Computed values

formula & space group & experimental value & theory & result \\
\hline
Y$_2$Ag$_2$Te$_3$S & Cm & - & r2SCAN+rVV10 & b-axis hole mass m$_h$,b 0.34 m_e; m*$_h$,∥c 0.40 m_e; hole effective mass along [100] 0.55 m_e \\
K$_3$PbCu$_2$F$_9$ & P$\bar{3}$m1 & - & HSE06 & computed direct band gap 2.66 eV \\
TlGdZnSe$_3$ & Cmcm & - & r2SCAN+rVV10 & Tl 6s orbital occupancy per atom 1.9; occupied Tl 6s band centre relative to the VBM -4.29 eV; Tl 6p orbital occupancy per atom 0.9; Gd 5d orbital occupancy per atom 1.9; Gd 4f orbital occupancy per atom 7.1; occupied Gd 4f band centre relative to the VBM -4.64 eV \\
CrCo5Al4 & P4/mmm & - & r2SCAN & electric field gradient (EFG) V$_{zz}$ at chromium nuclei -1.57 ×10²¹ V/m²; EFG asymmetry parameter η at the Cr site 0.00; size of the Cr NMR quadrupolar coupling C$_Q$ 5.69 MHz; highest NQR transition frequency for Cr 2.84 MHz \\
Pt$_2$Te & C2/m & - & r2SCAN & electronic DOS at the Fermi energy 0.43 per eV per atom \\
Pd6InAl & P4/mmm & - & r2SCAN & electric field gradient (EFG) V$_{zz}$ at indium nuclei 1.28 ×10²¹ V/m²; EFG asymmetry parameter η at the In site 0.00; size of the In NMR quadrupolar coupling C$_Q$ 23.8 MHz; highest NQR transition frequency for In 3.97 MHz; electric field gradient (EFG) V$_{zz}$ at aluminum nuclei -0.20 ×10²¹ V/m²; EFG asymmetry parameter η at the Al site 0.00 \\
CaLa$_2$MgRu & P4/mmm & - & r2SCAN & number of interstitial electrons per formula unit 0.20 \\
Rb$_3$KCr$_2$Cl$_9$ & P$\bar{3}$m1 & - & r2SCAN+U+rVV10 & energy above the hull (EAH) 48 meV/atom; density ρ 2.90 g/cm³ \\
Ca$_2$Ag$_3$In$_2$ & C2/m & - & r2SCAN & electronic DOS at the Fermi energy 0.51 per eV per atom \\
PrCo2Ga & P2/m & PrCo2Ga (Pmma): volume 17.41 Å³/atom (diffraction) & r2SCAN & atomic volume 18 Å^3/atom \\
YAg3F6 & R-3c & - & r2SCAN shifted to the HSE06 gap & direct absorption edge (α = 1 μm⁻¹) 4.11 eV; computed absorption onset relative to the band gap 0.63 eV; direct absorption edge (α = 10 μm⁻¹) 5.83 eV; direct optical absorption coefficient α at λ = 589 nm 0.00 per μm; ideal solar cell efficiency for a 0.5 μm thick absorber with direct absorption only 0.1 % \\
Rb$_3$AmV$_2$O$_8$ & P$\bar{3}$m1 & - & r2SCAN & Am magnetic moment 5.37 μB; V magnetic moment 0.04 μB \\
ScNb$_3$Ru$_4$ & Pmmm & - & r2SCAN & electric field gradient (EFG) V$_{zz}$ at scandium nuclei -1.03 ×10²¹ V/m²; EFG asymmetry parameter η at the Sc site 0.57; size of the Sc NMR quadrupolar coupling C$_Q$ 5.49 MHz; highest NQR transition frequency for Sc 1.14 MHz \\
GaTh$_4$Se$_3$ & Pm$\bar{3}$m & - & r2SCAN+rVV10 & Ga 4s orbital occupancy per atom 1.1; occupied Ga 4s band center relative to the Fermi level -6.17 eV; Ga 4p orbital occupancy per atom 2.2; occupied Ga 4p band center relative to the Fermi level -1.70 eV; Th 6d orbital occupancy per atom 2.8; occupied Th 6d band center relative to the Fermi level -3.04 eV \\
K$_7$O$_2$I$_2$Cl & I4/mmm & - & r2SCAN+rVV10 & electron density-of-states effective mass 0.40 m_e; N$_C$ (300 K) 6.5e+18 cm⁻³; E$_{CB2}$ − E$_{CB1}$ 0.78 eV; effective mass (holes) 2.0 m_e; hole DOS mass m$_{dh}$ 5.3 m_e; hole effective density of states (Nv) at 300 K 3.1e+20 cm⁻³ \\
Ca8Pd2Ga & Cm & - & r2SCAN & mean atoms-in-molecules (AIM) charge on Ca 1.14 e; mean atoms-in-molecules (AIM) charge on Pd -3.15 e; mean atoms-in-molecules (AIM) charge on Ga -2.84 e \\
LaCoP & P6$_3$/mmc & - & r2SCAN & occupied P 3p band center relative to the Fermi level -3.65 eV \\
Sc2CoRh5B2 & P4/mbm & - & r2SCAN & atomic volume 13 Å^3/atom \\
half-Heusler MnPtSb & - & - & r2SCAN & reflectivity at 450 nm 40 %; reflectivity at 550 nm 34 %; reflectivity at 633 nm 25 %; reflectivity at 650 nm 24 % \\
Hf$_2$ZrNi$_2$Pt$_2$As$_4$ & Pm & - & HSE06 & computed band gap 0.0 eV \\
Cu$_2$Au$_6$Al & P4$_2$/mnm & - & r2SCAN & bare plasma frequency ω$_{pl}$ 6.60 eV; RMS Fermi velocity 9.52 ×10⁵ m/s; bulk resistivity × electron mean free path 11.3 ×10⁻¹⁶ Ω m²; minimum plasma frequency 6.17 eV; ω$_p$,max 7.40 eV; resistivity × MFP along the best axis 9.32 ×10⁻¹⁶ Ω m² \\
CaLaFeTaO6 & Pc & - & r2SCAN+U shifted to the HSE06 gap & n$_∞$ 2.11; optical dielectric constant 4.47; refractive index at 589 nm 2.18; Δn (long-wavelength limit) 0.033; birefringence at 589 nm 0.044; constringence 24 \\
Hf$_4$NiIr$_3$ & I4/mmm & - & r2SCAN & formation enthalpy -0.8 eV/atom \\
Sr$_2$CaZn$_3$Sn$_4$ & P$\bar{4}$m2 & - & r2SCAN & electronic DOS at the Fermi energy 0.20 per eV per atom \\
HfZr2AgN & P4/mmm & - & r2SCAN & L* 76; a* (CIELAB colour) 2; CIELAB b* -1; chroma C* 2 \\
CaSO4 & P6422 & - & r2SCAN & hole effective mass m$_h$* in the (001) plane 5.4 m_e; m*$_h$,∥c 3.8 m_e \\
La2Pd4GeAs3 & P-4m2 & - & r2SCAN & first-neighbor distance r(Pd–As) 2.47 angstrom; first-neighbor distance r(Pd–Ge) 2.53 angstrom; first-neighbor distance r(La–As) 3.32 angstrom \\
AcH(CN$_2$) & P2$_1$/m & - & r2SCAN & Ac 6d orbital occupancy per atom 1.3; occupied Ac 6d band centre relative to the VBM -2.60 eV; Ac 5f orbital occupancy per atom 0.4; occupied Ac 5f band centre relative to the VBM -2.24 eV; C 2p orbital occupancy per atom 1.9; occupied C 2p band centre relative to the VBM -4.77 eV \\
strontium zirconate & R$\bar{3}$c & SrZrO3 (orthorhombic-I perovskite, Pnma): density 5.46 g/cm³ (298 K, theoretical density) & r2SCAN & energy above the hull (EAH) 7 meV/atom; E$_{coh}$ 6.79 eV/atom; density ρ 5.40 g/cm³ \\
BaY$_2$Si$_3$O$_{10}$ & P2$_1$/m & - & r2SCAN & bulk modulus 100 GPa \\
CuCrV4O12 & C2 & - & r2SCAN+U & average Bader volume of Cu 10.3 Å^3; average Bader volume of Cr 7.7 Å^3; average Bader volume of V 7.5 Å^3; average Bader volume of O 15.4 Å^3 \\
Ba4HgI5 & Immm & - & r2SCAN+rVV10 & average Bader volume of Ba 30.9 Å^3; average Bader volume of Hg 57.2 Å^3; average Bader volume of I 56.0 Å^3 \\